Calculated properties

1. orthorhombic Cs4PdPtH4 (space group Cmmm): PET-MAD-S 1.6 (machine-learned potential) volume per atom 26 Å3/atom
2. CdHg4Zn3S8 (space group P3m1): LDA volume per atom 22 Å3/atom
3. tetragonal Hf4RhCd (space group P4/mmm): PBEsol volume per atom 20 Å3/atom
4. VTa3Nb2C6 (space group P3m1): AM05 volume per atom 11 Å3/atom
5. In4NSb2As (space group Pmm2): HSE06 volume per atom 28 Å3/atom
6. orthorhombic KNa2MgH5 (space group Immm): r2SCAN+D4 volume per atom 14 Å3/atom
7. orthorhombic Mg2PdO4 (space group Cmmm): r2SCAN volume per atom 11 Å3/atom
8. ZrIr2Ga (space group I4/mmm): r2SCAN volume per atom 16 Å3/atom
9. hexagonal W2N (space group P63/mmc), +4.5% isotropic strain within the (10-10) plane: BEEF-vdW volume per atom 13 Å3/atom
10. cubic Hg3PbS4 (space group P-43m): LDA volume per atom 27 Å3/atom
11. La2YO3 (space group P-3m1), -2.4% biaxial strain in the (0001) plane: r2SCAN volume per atom 16 Å3/atom
12. La4O4TeS (space group Cmmm), +0.8% biaxial strain in the (100) plane: PBEsol volume per atom 21 Å3/atom
13. tetragonal BeHgGeTe4 (space group I-4): r2SCAN0 volume per atom 30 Å3/atom
14. SrCaSi4 (space group I-4m2): SOGGA volume per atom 21 Å3/atom
15. orthorhombic SeO2 (space group P212121): r2SCAN+rVV10 volume per atom 14 Å3/atom; vs experimental value: SeO2 (P42/mbc): volume 14.75 Å³/atom (286 K, diffraction)
16. trigonal BaZnOTe (space group P3m1): HISS+SOC volume per atom 26 Å3/atom
17. orthorhombic InAl2PAs2 (space group Imm2), at 2 gigapascals: MACE-MPA-0 (machine-learned potential) volume per atom 24 Å3/atom
18. monoclinic PbAg2SiSTe3 (space group Cm): BEEF-vdW volume per atom 31 Å3/atom
19. SbGaSO6 (space group P312): r2SCAN+D3(BJ) volume per atom 11 Å3/atom
20. hexagonal LaSiGe (space group P6/mmm): MACE-MPA-0 (machine-learned potential) volume per atom 23 Å3/atom
21. In3AsSb2 (space group Pmm2): PET-OMat-S+D3(BJ) (machine-learned potential) volume per atom 33 Å3/atom
22. tetragonal MnPdNi2 (space group P4/mmm): PBEsol volume per atom 12 Å3/atom
23. rhombohedral MoPd4 (space group R-3m), -0.75% isotropic strain within the (0001) plane: SevenNet-0 (machine-learned potential) volume per atom 15 Å3/atom
24. tetragonal Cd9Li (space group P4/mmm): SOGGA volume per atom 20 Å3/atom